Simulation summary

With optB86b-vdW, we obtain for cubic NaBrO3 [P213, No. 198] a second-order elastic constant C33 of 62.2 GPa, a second-order elastic constant C44 of 16.8 GPa and a second-order elastic constant C66 of 16.8 GPa. Experiment gives it a C44 of 15 GPa (cubic, single crystal, 298 K). Calculations on tetragonal TbPO4 [I41/amd, No. 141] with r²SCANh yield a second-order elastic constant C33 of 389 GPa, a second-order elastic constant C44 of 76.5 GPa and a second-order elastic constant C66 of 16.6 GPa. Calculations on half-Heusler ErPdBi with RPBE yield a second-order elastic constant C33 of 116 GPa, a second-order elastic constant C44 of 37.3 GPa and a second-order elastic constant C66 of 37.3 GPa. With BEEF-vdW, we obtain for B1 KBr a second-order elastic constant C33 of 32.9 GPa, a second-order elastic constant C44 of 5.4 GPa and a second-order elastic constant C66 of 5.4 GPa. Experimentally, KBr (Fm-3m) has a C44 of 5.08 GPa (B1, single crystal, 298 K, adiabatic). With AM05, we obtain for K2SO4 [Pnma] a second-order elastic constant C33 of 41.3 GPa, a second-order elastic constant C44 of 5.8 GPa and a second-order elastic constant C66 of 16.3 GPa. With r²SCAN0, we obtain for orthorhombic CdSb [Pbca, No. 61] a second-order elastic constant C33 of 81.7 GPa, a second-order elastic constant C44 of 18.1 GPa and a second-order elastic constant C66 of 27.8 GPa. Calculations on geikielite (MgTiO3) [R-3] with r²SCAN0 yield a second-order elastic constant C33 of 304 GPa, a second-order elastic constant C44 of 92.1 GPa and a second-order elastic constant C66 of 108 GPa. With rVV10, we obtain for rhombohedral BiFeO3 [R3c] a second-order elastic constant C33 of 137 GPa, a second-order elastic constant C44 of 33.6 GPa and a second-order elastic constant C66 of 43.0 GPa. Experimentally, it has a C44 of 40 GPa (by acoustic pump-probe spectroscopy, on a single crystal). Calculations on benitoite-type BaTiSi3O9 with r²SCAN+rVV10 yield a second-order elastic constant C33 of 226 GPa, a second-order elastic constant C44 of 58.8 GPa and a second-order elastic constant C66 of 63.8 GPa. With PBE+U, we obtain for delafossite CoPdO2 [R-3m] a second-order elastic constant C33 of 544 GPa, a second-order elastic constant C44 of 59.6 GPa and a second-order elastic constant C66 of 98.0 GPa. Calculations on orthorhombic GdFeO3 with PBEsol yield a second-order elastic constant C33 of 267 GPa, a second-order elastic constant C44 of 80.3 GPa and a second-order elastic constant C66 of 106 GPa. With r2SCAN, we obtain for AlSb [F-43m] a second-order elastic constant C33 of 86.1 GPa, a second-order elastic constant C44 of 41.4 GPa and a second-order elastic constant C66 of 41.4 GPa. Measurements on it find a C44 of 41.5 GPa (300 K). With LAK, we obtain for half-Heusler HfCoSb [F-43m, No. 216] a second-order elastic constant C33 of 286 GPa, a second-order elastic constant C44 of 77.0 GPa and a second-order elastic constant C66 of 77.0 GPa. Calculations on C15 ZrMo2 [Fd-3m] with HSE06 yield a second-order elastic constant C33 of 286 GPa, a second-order elastic constant C44 of 76.1 GPa and a second-order elastic constant C66 of 76.1 GPa. Calculations on orthorhombic CuSe3Br [Pmna, No. 53] with PBEsol yield a second-order elastic constant C33 of 57.9 GPa, a second-order elastic constant C44 of 13.9 GPa and a second-order elastic constant C66 of 7.5 GPa. With BEEF-vdW, we obtain for fluorite-type SrCl2 [Fm-3m] a second-order elastic constant C33 of 64.4 GPa, a second-order elastic constant C44 of 7.3 GPa and a second-order elastic constant C66 of 7.3 GPa. Measurements on SrCl2 (Fm-3m) find a C44 of 9.72 GPa.